When Va$_\text{Zn}^{0}$ (next to 4 Ni and 8 Zn) in NiAuZn$_6$ intermetallic [P4/mmm, no. 123] (supercell size: 32 atoms) is calculated with HISS, the electronic density of states near the Fermi level (within about 0.4 eV) is 0.222 states/eV per atom. We ran mBEEF on Ru$_\text{Fe}$ in TaFe$_4$Rh intermetallic [F-43m, no. 216] (1 of 16 replaced) and found that its electronic density of states near the Fermi level (within about 0.4 eV) is 0.878 states/eV per atom, its DOS spin polarization near E$_F$ is -25.43 %, its total spin magnetic moment of the cell is 33.31 Bohr magnetons and its maximum local spin moment is 2.299 Bohr magnetons. When Zn$_3$Hg$_4$STe$_6$ [Cm, no. 8] is calculated with PET-MAD-S 1.6 (machine-learned potential), the volume is 30.8 Å³/atom. We ran HISS on a (10-10)-oriented surface of Y$_6$MnSn$_2$ intermetallic [P-62m, no. 189] (20.9 Å thick) and found that its magnetic moment is 0.03 μB per atom. When Hf$_\text{Zr}$ in MgZrPd intermetallic [P31m, no. 157] (1 of 9 replaced) is calculated with HSE06, the electronic density of states near the Fermi level (within about 0.4 eV) is 0.660 states/eV per atom. We ran r²SCAN on YSc4AlN6 [C2/m] (remark: doubtful: the cell's symmetry or starting geometry may have kept it from a lower structure) and found that its theoretical minimum direct band gap is 0.661 eV. When a (10-10)-oriented surface of Ga$_3$Al$_2$SbN$_3$As$_3$ [P31m, no. 157] (15.4 Å thick) is calculated with HSEsol, the EA is 4.09 eV. When a (100)-oriented surface of In$_2$GaAl$_2$As$_5$ (indium gallium aluminum arsenide) [C2, no. 5] (13.9 Å thick) is calculated with SevenNet-0 (machine-learned potential), the E$_{surf}$ is 0.66 J/m2. When Sc$_4$ZnC$_2$Bi [P-6m2, no. 187] is calculated with TASK, the electronic density of states near the Fermi level (within about 0.2 eV) is 0.465 states/eV per atom. We ran PBEsol on Zr$_3$TiVN$_5$ (zirconium titanium vanadium nitride) [Imm2, no. 44] (remark: not the ground state) and found that its electronic density of states near the Fermi level (within about 0.2 eV) is 0.495 states/eV per atom, its DOS spin polarization near E$_F$ is 19.97 % and its maximum local spin moment is 0.971 Bohr magnetons. When Mo$_\text{Ga}^{0}$ in MoCoGa intermetallic [I4mm, no. 107] (supercell size: 27 atoms) is calculated with optPBE-vdW, the electronic density of states near the Fermi level (within about 0.4 eV) is 0.744 states/eV per atom, the DOS spin polarization near E$_F$ is 6.14 % and the maximum local spin moment is 0.450 Bohr magnetons. We ran PET-OMat-S (machine-learned potential) on Mg$_4$Hf$_3$ZrRh$_4$Ga$_4$ [P-43m, no. 215] and found that its ΔE$_f$ is -0.53 eV per atom. When Pb$_\text{Cr}$ (site 2 of 2) in Cr$_4$GeSe$_8$ [R-3m, no. 166] (1 of 8 replaced) is calculated with PBEsol, the electronic density of states near the Fermi level (within about 0.4 eV) is 0.534 states/eV per atom, the DOS spin polarization near E$_F$ is 65.58 %, the total spin magnetic moment of the cell is 17.87 Bohr magnetons and the maximum local spin moment is 2.876 Bohr magnetons. We ran LDA on Sn$_\text{i}^{0}$ in SnMoTe$_4$ (tin molybdenum telluride) [P-6m2, no. 187] (vs. pure elements, 24 atoms/cell) (remark: doubtful: it includes the strain energy of another functional's geometry) and found that its defect formation energy is -0.46 eV. We ran r2SCAN-L on Va$_\text{Pt}^{0}$ (site 3 of 4) in Mg$_2$Pt$_9$Ga intermetallic [P4/mmm, no. 123] (supercell size: 24 atoms) and found that its electronic density of states near the Fermi level (within about 0.4 eV) is 0.741 states/eV per atom. We ran r²SCAN on the (001) surface of LaPdSn [Pnma] (15.8 Å film) and found that its E$_{surf}$ is 1.24 J/m2. When a (110)-oriented surface of NbCo$_2$Ga intermetallic [Fm-3m, no. 225] (6.2 Å thick) is calculated with r²SCAN, the magnetic moment is 0.33 μB per atom. We ran GAM on the (101) surface of Y2Sb [P4/nmm] (11.7 Å film) and found that its electronic density of states near the Fermi level (within about 0.2 eV) is 1.251 states/eV per atom. We ran OFR2 on Ir$_2$RhAl$_3$ intermetallic [P4/mmm, no. 123] and found that its electronic density of states near the Fermi level (within about 0.4 eV) is 0.299 states/eV per atom. When a sheet of VPtS4 [C2/m] (2 layers) is calculated with LDA, the workfunction is 6.01 eV. We ran PBEsol+DMFT on Hg$_\text{Ga}$ in LaRh$_3$Ga$_2$ intermetallic [P6/mmm, no. 191] (doped with 16.7% mercury) and found that its largest long-lived d-shell local moment in the paramagnetic state is 0.048 Bohr magnetons and its maximum instantaneous local moment of a d shell is 1.188 Bohr magnetons. We ran r²SCAN on YIr$_2$GaSi (yttrium iridium gallium silicide) [P4/nmm, no. 129] and found that its ΔE$_f$ is -1.05 eV per atom. When a (100)-oriented surface of iron(III) arsenate (FeAsO$_4$) [Pmn2$_1$, no. 31] (11.6 Å thick) is calculated with PBEsol+U (remark: not the ground state), the maximum local spin moment is 4.169 Bohr magnetons. When CaRu$_2$SO$_5$ [Cm, no. 8] is calculated with SevenNet-0 (machine-learned potential), the volume is 13.9 Å³/atom. When Fe$_\text{Mg}^{0}$ (site 2 of 2) in Mg$_2$FeRh$_4$Ge (magnesium iron rhodium germanide) [P4/mmm, no. 123] (supercell size: 32 atoms) is calculated with r²SCAN, the average outward movement of the atoms coordinating the defect site is -0.056 Å and the largest displacement magnitude among host-lattice atoms is 0.057 Å. We ran HSE06 on Mg$_\text{Ca}$ in ilmenite-type calcium metastannate (1 of 14 replaced) and found that its theoretical largest E$_g$ near the Fermi energy is 4.738 eV and its theoretical HOMO-LUMO gap is 4.738 eV. Experimentally, undoped CaSnO3 (R-3) has a band gap of 4.4 eV (powder, optical absorption). When Mn$_2$TiS$_4$ (manganese titanium sulfide) [C2/m, no. 12] is calculated with PBEsol, the magnetic moment is 0.80 μB per atom. We ran PBEsol on the (110) surface of Ti2Nb2CN3 [P4/mmm] (8.6 Å film) and found that its E$_{surf}$ is 1.54 J/m2. We ran r2SCAN+D3(BJ) on Mg$_6$W$_3$O$_{14}$N [Cm, no. 8] (small pair separation) and found that its theoretical HOMO-LUMO gap is 1.141 eV. We ran PBEsol+SOC on the (110) surface of TiVZn4 [P4/mmm] (3.8 Å film) and found that its magnetic moment is 0.24 μB per atom. When Ba$_4$N$_4$ClF [C2, no. 5] is calculated with PBEsol, the electronic density of states near the Fermi level (within about 0.4 eV) is 0.364 states/eV per atom and the energy relative to the composition-weighted average of Ba$_2$N$_2$F and Ba$_2$N$_2$Cl in their C2/c forms is 17.95 meV/atom. When Cs2MnI6 [Fm-3m] is calculated with r²SCAN, the c$_{11}$ is 12.57 GPa, the c$_{12}$ is 10.13 GPa, the c$_{44}$ is 7.35 GPa and the maximum local spin moment is 3.714 Bohr magnetons.